| Formula | Space group | System | observed | Theory | Remark | Result |
|---|---|---|---|---|---|---|
| Rb2ZrBr6 | Fm-3m | - | - | r2SCAN+rVV10 | - | density 4.14 g/cm³; energy above competing phases -78 meV/atom; cohesive energy 3.70 eV/atom |
| Ac2BiI2 | R-3m, No. 166 | - | - | r2SCAN+rVV10 | - | density 6.98 g/cm³; cohesive energy 4.11 eV/atom; states at Fermi level 0.35 per eV per atom |
| Cu2Ta3PS4 | P-6m2, No. 187 | - | - | DFT (LDA) | - | magnetic moment 0.00 μB/atom |
| 80 nm grain size Cu–0.16% Zr with Σ5(310) CSL boundaries | - | - | - | PBE activation and segregation energies in a Korhonen-type stress, solute and void model | - | log10 of the lifetime in hours 6.36 |
| fluorite-type niobium dihydride(111) | Fm-3m, No. 225 | - | - | DFT-PBE | - | work function 4.23 eV |
| BiCdO2Cl | P21/m | - | - | r2SCAN+rVV10, averaged at 300 K | - | mean hole mass 2.69 mₑ |
| PdPtAg | Imm2, No. 44 | - | - | DFT-r2SCAN | - | volume 15.7 Å³/atom |
| TiCuH | P4/nmm | (001) surface | - | DFT-r2SCAN | - | work function 4.20 eV |
| NaMgAlH6 | R3, No. 146 | - | - | DFT-r2SCAN | - | energy above competing phases 35 meV/atom |
| CuAuO2(100) | C2/m, No. 12 | - | - | DFT-r2SCAN | - | work function 5.72 eV |
| fluorite-type LuH2 | Fm-3m | no spin | LuH2 (fluorite, Fm-3m): density = 9.22 g/cm³ | DFT-r2SCAN | - | density 9.45 g/cm³; cohesive energy 3.76 eV/atom; states at Fermi level 0.182 per eV per atom |
| Pd4P(100) | Cmmm, No. 65 | - | - | DFT-r2SCAN | - | work function 4.72 eV |
| Na3YBr6 | Fddd | - | - | r2SCAN+rVV10 | - | density 3.52 g/cm³; energy above competing phases 6 meV/atom; cohesive energy 3.59 eV/atom |
| CoNiGa2Ge | P3m1, No. 156 | - | - | DFT-r2SCAN | - | formation energy -0.25 eV/atom |
| Ti16N15(001) | P4/mmm, No. 123 | - | - | DFT-r2SCAN | - | adsorption energy of whole H2 in r2SCAN -0.15 eV |
| CuAlSiTe4(110) | I-4, No. 82 | - | - | r2SCAN+rVV10 | - | semilocal ionisation energy 5.46 eV; semilocal electron affinity 4.35 eV |
| InSe, doped with 10^17.95 cm⁻³ Cd, grown at 650 °C with anion share 1 | - | - | - | r2SCAN | - | log10 of the holes per cm³ 17.74; log10 of the solubility per cm³ 17.59; supersaturation 0.0846 eV |
| GaN, doped with 10^17.6 cm⁻³ Mg, grown at 1250 °C with anion share 1 and 10^0 bar of hydrogen, annealed at 1000 °C | - | - | - | r2SCAN | hydrogen from H2 or its compound with the anion, whichever gives it the lower chemical potential | Fermi level at 300 K 0.188 eV |
| HfO2: polar orthorhombic HfO2 with 1 La, 1 O and 1 Ta added, and 2 Hf removed, in charge state −2, structure 781b51 | - | - | - | PBEsol | - | energy from the start -0.20 eV |
| potassium tetrafluorocuprate(II) (K2CuF4) | Cmce, No. 64 | - | - | r2SCAN, with faces that a learned potential relaxed and DFT didn't | - | formation energy of a 5 nm particle, from slabs that a learned potential relaxed and DFT didn't -2.515 eV per atom |
| BaPd2 | P6/mmm, No. 191 | without spin polarization | - | r2SCAN+rVV10 | - | formation energy -0.47 eV/atom |
| Zr3Tl2C2 | R-3m, No. 166 | - | - | DFT-r2SCAN | - | formation energy -0.67 eV/atom |
| KZr2TeS3 | I4/mmm, No. 139 | - | - | r2SCAN+rVV10 | - | volume 26.1 Å³/atom |
| TbCu2In | Fm-3m, No. 225 | - | volume = 18.10 Å³/atom (diffraction) | DFT-r2SCAN | - | volume 17.9 Å³/atom |